Calculated properties

## L12 Pt3Fe
r2SCAN meta-GGA results
volume: 15 Å³ per atom
experiment: volume = 14.42 Å³/atom (diffraction)

## Ti2BiPS2 (R-3m)
r2SCAN meta-GGA results
volume: 20 Å³ per atom

## GaPd2Si (Fm-3m)
DFT (PBEsol) results
volume: 14 Å³ per atom

## In2BaO4 (Fd-3m)
r2SCAN+rVV10 results
volume: 16 Å³ per atom
experiment: In2BaO4 (P21/c): volume = 14.68 Å³/atom (diffraction)

## 3R-WS2
r2SCAN+D4 results
volume: 18 Å³ per atom
experiment: volume = 17.74 Å³/atom (diffraction)

## MgB2O4 (P21)
r2SCAN meta-GGA results
volume: 8 Å³ per atom

## Bi2OS2 (P4/nmm)
r2SCAN+D4 results
volume: 22 Å³ per atom

## WTaTe4 (Pm)
vdW-DF-cx results
volume: 25 Å³ per atom

## AuLi2P (P63/mmc)
r2SCAN meta-GGA results
volume: 15 Å³ per atom

## chalcopyrite FeAgSe2
r2SCAN meta-GGA results
volume: 24 Å³ per atom

## MgSi2O5 (Ccc2)
r2SCAN meta-GGA results
volume: 14 Å³ per atom

## Sn3PF3 (R3c)
r2SCAN meta-GGA results
volume: 21 Å³ per atom